Computed values

[DFT-PBE] L12 Pt₃Al: DOS near EF (about ±0.2 eV) = 0.700 states/eV per atom, mean Fermi velocity ⟨vF⟩ = 3.747 10⁵ m/s, G_VRH = 93.07 GPa, Hill-averaged Young's modulus = 245.5 GPa, elastic tensor component C11 = 318.9 GPa, elastic tensor component C12 = 179.1 GPa
[DFT-PBE] NbTi₃Si₃Ge (Pm), ε_[100] = +1%, uniaxial: DOS near EF (about ±0.2 eV) = 0.590 states/eV per atom
[DFT-PBEsol] TaNb3C2N2 (I4/mmm): DOS near EF (about ±0.2 eV) = 0.408 states/eV per atom
[DFT-PBEsol] Ag₂CuAl (P4/mmm): DOS near EF (about ±0.2 eV) = 0.285 states/eV per atom, mean Fermi velocity ⟨vF⟩ = 11.03 10⁵ m/s
[DFT (LDA)] AuHgPbAs₂ (Cm): DOS near EF (about ±0.2 eV) = 0.332 states/eV per atom
[vdW-DF2] Cu6PbSb (P4/mmm): DOS near EF (about ±0.2 eV) = 0.290 states/eV per atom
[DFT-r2SCAN] ZrRu₃Si₂Ge₂ (Pm): DOS near EF (about ±0.2 eV) = 0.431 states/eV per atom
[rev-vdW-DF2] NbMoS4 (Cm): DOS near EF (about ±0.2 eV) = 0.506 states/eV per atom, G_VRH = 36.22 GPa, Hill-averaged Young's modulus = 89.73 GPa, Poisson's ratio (Hill) = 0.239
[DFT-PBEsol] SrAl₂GeO₆ (P4/mmm), at 2 gigapascals: DOS near EF (about ±0.2 eV) = 0.672 states/eV per atom
[BLYP] VNbCB (R3m), in the unit cell of VNbCN (remark: doubtful: the average over energy may be far from the value at the Fermi level itself, and can even change the other way): DOS near EF (about ±0.2 eV) = 0.459 states/eV per atom
[rVV10] TiC (titanium carbide) (P6₃/mmc): DOS near EF (about ±0.2 eV) = 0.132 states/eV per atom
[TPSS] Au₆CTe (P6̄m2): DOS near EF (about ±0.2 eV) = 0.392 states/eV per atom
[DFT (LDA)] NbMoCN (C2), -3% (001) biaxial strain: DOS near EF (about ±0.2 eV) = 0.173 states/eV per atom
[DFT-r2SCAN] AlVAs2Br2 (I-4m2), +3% biaxial strain in the (001) plane (remark: doubtful): DOS near EF (about ±0.2 eV) = 1.100 states/eV per atom
[DFT-PBEsol] MnSTe (P6̄m2): DOS near EF (about ±0.2 eV) = 0.646 states/eV per atom, spin polarisation in the vicinity of the Fermi level = 58.10 %, maximum local spin moment = 1.731 μ_B
[DFT-PBEsol] V₂GeO₂, sheet: DOS near EF (about ±0.2 eV) = 0.866 states/eV per atom, spin polarisation in the vicinity of the Fermi level = 51.08 %, maximum local spin moment = 0.934 μ_B
[DFT-PBEsol] marcasite iron ditelluride: DOS near EF (about ±0.2 eV) = 0.156 states/eV per atom
[DFT-r2SCAN] Mn₆AlSi (Pm3̄): DOS near EF (about ±0.2 eV) = 1.064 states/eV per atom, spin polarisation in the vicinity of the Fermi level = 66.78 %, maximum local spin moment = 1.571 μ_B
[DFT (LDA)] FeIrPt₂ (Fm3̄m): DOS near EF (about ±0.2 eV) = 1.260 states/eV per atom, mean Fermi velocity ⟨vF⟩ = 2.879 10⁵ m/s, spin polarisation in the vicinity of the Fermi level = -9.22 %, maximum local spin moment = 2.848 μ_B
[DFT-PBE] NiPd (R3̄m): DOS near EF (about ±0.2 eV) = 1.625 states/eV per atom, mean Fermi velocity ⟨vF⟩ = 2.815 10⁵ m/s, spin polarisation in the vicinity of the Fermi level = -78.22 %, maximum local spin moment = 0.827 μ_B
[DFT (LDA)] Sc₂AgSiN₄ (P6̄m2), in the unit cell of Sc₂AgGeN₄ (remark: doubtful): DOS near EF (about ±0.2 eV) = 0.187 states/eV per atom
[DFT-PBE] LaCo₂P₂ (I4/mmm), in the unit cell of LaRu₂P₂: DOS near EF (about ±0.2 eV) = 0.586 states/eV per atom, spin polarisation in the vicinity of the Fermi level = 4.16 %, maximum local spin moment = 0.818 μ_B [experiment: unstrained LaCo2P2 (tetragonal ThCr2Si2-type, I4/mmm): ordered moment 0.44 μB (for Co, neutron powder diffraction)]
[PW91] full-Heusler Co₂FeSi (remark: doubtful): DOS near EF (about ±0.2 eV) = 0.827 states/eV per atom, spin polarisation in the vicinity of the Fermi level = -54.52 %
[DFT (LDA)] TiReS₄, sheet: DOS near EF (about ±0.2 eV) = 0.313 states/eV per atom
[DFT-PBEsol] Ti2WNiSi4 (Pm), +2.4% biaxial strain in the (001) plane: DOS near EF (about ±0.2 eV) = 0.539 states/eV per atom, total energy per atom referenced to zero strain = 11.98 meV atom⁻¹, mean in-plane stress (negative in compression) = 5.576 GPa
[PBE+D3(BJ)] FePSe₃ (R3̄), -1.5% (0001) biaxial strain (remark: doubtful): DOS near EF (about ±0.2 eV) = 0.439 states/eV per atom, total energy per atom referenced to zero strain = 3.400 meV atom⁻¹, mean in-plane stress (negative in compression) = -2.306 GPa
[LAK] Pt2Ni2SiGe3 (Pm), +3% biaxial strain in the (010) plane: DOS near EF (about ±0.2 eV) = 0.306 states/eV per atom
[DFT-PBE] V2C (P-3m1): DOS near EF (about ±0.2 eV) = 0.523 states/eV per atom, mean Fermi velocity ⟨vF⟩ = 2.082 10⁵ m/s
[DFT-PBE] cubic tin monophosphide, ε_[001] = +4.5%, uniaxial: DOS near EF (about ±0.2 eV) = 0.354 states/eV per atom, mean Fermi velocity ⟨vF⟩ = 12.37 10⁵ m/s, total energy per atom referenced to zero strain = 16.39 meV atom⁻¹, stress along the uniaxial loading direction (positive for tension) = 5.077 GPa
[DFT-r2SCAN] TaNb4CN4 (Amm2), at 12 GPa: DOS near EF (about ±0.2 eV) = 0.294 states/eV per atom
[DFT-PBE] MnFeCo2Ni4 (Pmm2): DOS near EF (about ±0.2 eV) = 0.964 states/eV per atom, spin polarisation in the vicinity of the Fermi level = -29.72 %, maximum local spin moment = 3.063 μ_B
[DFT-r2SCAN] TiPdSi₂ (Pmc2₁), ε_[001] = -1.2%, uniaxial: DOS near EF (about ±0.2 eV) = 0.380 states/eV per atom, total energy per atom referenced to zero strain = 0.538 meV atom⁻¹, stress along the uniaxial loading direction (positive for tension) = -1.074 GPa